Computed values

hybrid DFT (HSE06) predicts that a sheet of trigonal GeS [#156] (3-layer slab) (remark: doubtful) has an electron affinity χ of 5.79 eV. Experimentally, GeS (Pnma) has an electron affinity of 4.11 eV (photoemission ionisation energy minus band gap).